Calculated properties

compound & symmetry & theory & result & experiment \\
\hline
Cu6AlSn & Pmm2 & DFT-r2SCAN & formation energy -0.1 eV per atom & - \\
K4TlI5 & I4/m & DFT-HSE06 & calculated band gap 4.1 eV & - \\
NaHBrCl & Cm & r²SCAN+rVV10 & energy above hull 41 meV/atom; cohesive energy 2.74 eV/atom; density 2.53 g/cm³ & - \\
Hf3O3N2 & Cm & DFT-r2SCAN & bulk modulus 195 GPa & - \\
Sc2Co3Ni & P6_3/mmc & DFT-r2SCAN & mean Bader charge (Sc) 1.48 e; mean Bader charge (Co) -0.69 e; mean Bader charge (Ni) -0.89 e & - \\
Y6GeAs2Te3 & C2/m & r²SCAN+rVV10 & volume 27 Å³ per atom & - \\
C5H9N2O8Tb & C2221 & r²SCAN+rVV10 & volume 10 Å³ per atom & volume 10.54 Å³/atom (296 K, diffraction) \\
Nb3Co4B7 & Cmcm & DFT-r2SCAN & reflectance (450 nm) 49 %; reflectance (550 nm) 52 %; reflectance (633 nm) 56 %; reflectance (650 nm) 56 % & - \\
C9H13CuIN9S3 & P-1 & r²SCAN+rVV10 & electron mass (at 5° from a) 7.0 m_e; electron mass (at 14° from b) 19 m_e & - \\
Yb3P6O6N8 & P-3 & DFT-r2SCAN & nearest neighbours (P–O) 1.53 Å; nearest neighbours (P–N) 1.59 Å; nearest neighbours (Yb–O) 2.55 Å & - \\
Na2Al2Se3S & C2 & r²SCAN + SOC & valence spin splitting 0.00 meV; valence spin splitting coefficient α 0.11 eV Å; conduction spin splitting 0.00 meV & - \\
Cs2Li4SbAs & Pmm2 & r²SCAN+rVV10 & volume 29 Å³ per atom & - \\